First-principles data

Formula	Space group	Case	Functional	Remark	Result	measured
GeO4Sn3	Cm	-	HSE06@PBE	-	calculated band gap 2.20 eV	-
AsGa2P	P3m1	under 1.5 GPa	CHGNet 0.3.0 (machine-learned potential)	without LO-TO splitting	highest zone-center phonon frequency 271 cm⁻¹	-
Ba2O6SnTi	P4/mmm	-3% isotropic strain within the (110) plane	LDA	-	strain normal to the (110) plane 1.998 %	-
Cd2SeTe	P3m1	-	BLYP	-	energy relative to the R-3m structure -204.4 meV/atom	-
Sn2Ge2SeTe3	Pm	-1.5% uniaxial strain along [100]	rev-vdW-DF2	-	longest distance from Se to its first shell of neighbours 2.842 Å; mean transverse strain 0.482 %	-
orthorhombic LaO3Sc	Pnma	-	PET-OMat-S (machine-learned potential)	-	volume 13.6 Å³ per atom	volume 13.31 Å³/atom (diffraction)
BaBiO2Br	I4mm	-	SCAN	-	calculated band gap 2.13 eV	-
CoNi2Ru	C2/m	-	SevenNet-l3i5 (machine-learned potential)	-	bulk modulus 252 GPa	-
Al2GaInSb4	Pm	-1% uniaxial strain parallel to [001]	PBEsol	doubtful: the gap is so narrow that the bands may be inverted	mean electron effective mass 0.04 electron masses	-
SSeW	P-6m2	-0.75% uniaxial strain parallel to [11-20]	SevenNet-0+D3(BJ) (machine-learned potential)	-	volume 18.8 Å³ per atom	-
AlNbO4	Pnc2	-2.25% isotropic strain within the (100) plane	PBE	without LO-TO splitting	highest zone-center phonon frequency 876 cm⁻¹	-
C3GeHf3Sn	R3m	-	PBEsol	-	volume 17.6 Å³ per atom	-
FeCo2NiB4	Pm	-1% biaxial strain in the (010) plane	LDA	-	lattice constant a 3.831 Å; lattice constant b 3.059 Å; lattice constant c 5.006 Å; density 7.804 g/cm³; mean distance to the nearest neighbour 1.929 Å; shortest distance from Co to its first shell of neighbours 2.002 Å	-
Na2NiCl4	I41/amd	+4.5% biaxial strain in the (001) plane, other dimensions held	PBEsol	doubtful: the average over energy may be far from the value at the Fermi level itself, and can even change the other way	density of states within about 0.4 eV of the Fermi level 0.534 states/eV per atom	-
Mg4O7Zn3	Imm2	+1% isotropic strain within the (010) plane	PBE	-	mean electron effective mass 0.27 electron masses	-
BrCsF6	R-3	-	PBEsol	-	volume 18.1 Å³ per atom	volume 17.48 Å³/atom (diffraction)